Formula & Space group & Functional & V/N [Å³/atom] & experiment \\
\hline
Ba$_3$FeO$_8$Ru & R3m, no. 160 & PBEsol & 16 & - \\
C40 TiSi2 & P6222 & PET-OMAD-S (machine-learned potential) & 14 & TiSi2 (Fddd): volume = 14.14 Å³/atom (diffraction) \\
Al$_2$As$_3$Ga$_3$N$_3$Sb & P31m, no. 157 & r2SCAN & 17 & - \\
NiO2 & R-3m & HSE06+D3 & 10 & - \\
Ag$_3$In & P6$_3$/mmc, no. 194 & PET-OMat-S (machine-learned potential) & 19 & Ag3In (Pm-3m): volume = 17.79 Å³/atom (diffraction) \\
GeMoZr & Pnma, no. 62 & PET-OMat-S (machine-learned potential) & 18 & - \\
Be4Si4SbNAs6 & P1 & MS-PBEl & 18 & - \\
Si$_4$W$_3$ & I4/mmm, no. 139 & PET-MAD-S 1.6 (machine-learned potential) & 14 & - \\